Calculated properties

tetragonal manganese aluminum (P4/mmm) by PBEsol+DMFT => max. long-lived d moment (PM state) 1.959 μB, max. instantaneous d moment 2.563 μB
cubic MgZrIrRh (F4̄3m) by PBEsol => elastic stiffness c44 91.20 GPa, isotropically averaged Drude plasma energy 2.558 eV, bulk resistivity × MFP, directional mean 37.72 10⁻¹⁶ Ω m², ν (Hill average) 0.330, vL (polycrystal) 5.036 km/s, S-wave velocity of the polycrystalline material 2.537 km/s
monoclinic GeHf₃O₈ (P2/m) by PET-OMAD-S (machine-learned potential) => frequency of the lowest Γ-point optical mode (negative values denote imaginary frequencies) 81.80 cm⁻¹
TaMoS3Te (P3m1), -1% biaxial strain in the (0001) plane by r2SCAN+SOC (remark: doubtful: a missing or small moment may come from starting with too little spin, or none) => density of states N(E) averaged over approximately EF ± 0.2 eV 0.644 states/eV per atom, highest spin moment of any atom 0.031 μB
monoclinic Al₄InNPAs₃ (Cm), lattice fixed to that of Al₄GaNPAs₃ by PET-MAD-S 1.6 (machine-learned potential) => frequency of the lowest Γ-point optical mode (negative values denote imaginary frequencies) 77.38 cm⁻¹
tetragonal lanthanum tantalate (I4₁/a) by LDA => computed energy gap 4.57 eV
Rb2KIrBr6 (Fm-3m) by PBEsol => effective mass of electrons 0.56 m₀
Ga2Al2N3P (Pmm2) by PET-OMAD-S (machine-learned potential) => frequency of the lowest Γ-point optical mode (negative values denote imaginary frequencies) 128.7 cm⁻¹
tetragonal Y₃FeZn₂ (P4/mmm) by HSE06 (remark: doubtful: the cell isn't fully relaxed) => frequency of the lowest Γ-point optical mode (negative values denote imaginary frequencies) 75.25 cm⁻¹
tetragonal KLiIn₂Se₄ (I4̄) by PET-OMat-S (machine-learned potential) (remark: doubtful: it relaxed to a cell whose proportions differ from the given one's by over 8%) => B0 23 GPa
V2AlC (R3m) by rVV10 => enthalpy of formation -0.48 eV/atom; vs expt.: V2AlC (P63/mmc): formation enthalpy -188.3 kJ/mol (298 K, from measured equilibrium temperature)
orthorhombic ZrSi₂CGe₂ (Imm2), ε_biax = +3% in the (100) plane by HISS => density of states N(E) averaged over approximately EF ± 0.2 eV 0.306 states/eV per atom, avg. in-plane stress (+ = tension) 4.990 GPa
monoclinic calcium metaniobate (C2/m) by PBEsol => enthalpy of formation -2.92 eV/atom; vs expt.: CaNb2O6 (Pbcn): formation enthalpy -2675.2 kJ/mol (298 K)
Cu3AsSe4 (P-43m), at 1.5 GPa by HSE06 (remark: without LO-TO splitting) => top zone-centre optical mode 255 cm⁻¹
cubic TaHf₃C₄ (Pm3̄m) by PBEsol (remark: without LO-TO splitting) => top zone-centre optical mode 603 cm⁻¹
defect chalcopyrite CdAl₂Te₄ by vdW-DF3-opt2 => enthalpy of formation -0.44 eV/atom